DFT results

| compound | symmetry | case | functional | remark | result | expt. |
|---|---|---|---|---|---|---|
| Mo3CrAl2C2 | P3m1 | +4.5% shear strain between [1-100] and [11-20] | r2SCAN meta-GGA | - | mean density of states in a window of roughly ±0.2 eV centred on EF 0.596 states/eV per atom; ΔE vs. the undeformed cell 10.71 meV per atom; shear stress 5.845 GPa | - |
| Sc2LiAgS4 | Ima2 | on the lattice of Sc2LiAgSe4 | r2SCAN meta-GGA | doubtful | electron band mass 0.93 mₑ | - |
| C3H8ClNO4 | P21/c | at 4 GPa | r2SCAN+D3(BJ) | - | cell volume per atom 7.7 A^3/atom | C3H8ClNO4 (P21/c) at ambient pressure: volume = 9.71 Å³/atom (293 K, diffraction) |
| Ir2CoRuSi2 | P3m1 | - | PET-OMat-S (machine-learned potential) | - | second-order elastic constant C44 98.98 GPa; Poisson's ratio νH in the Hill approximation 0.329; longitudinal wave velocity of the polycrystalline aggregate 5.259 km/s; vt (polycrystal) 2.656 km/s; Debye characteristic temperature from elastic data 375.3 K | - |
| In5N3As2 | R3m | on the lattice of In5N3P2 | HSE06 hybrid DFT | - | calculated E_gap 0.00 eV | - |
| CTe2 (carbon ditelluride) | P42/mnm | at 1.5 GPa | r2SCAN+D3(BJ) | - | electron band mass 0.51 mₑ | - |
| CrGeO3 | Pmma | spins ferromagnetic | PBEsol+SOC | - | magnetization M 0.77 Bohr magnetons per atom | - |
| TiNb2WC4 | R3m | - | DFT (PBEsol) | - | wavenumber of the lowest-lying optical phonon at the Brillouin zone centre (negative if imaginary) 89.01 cm⁻¹ | - |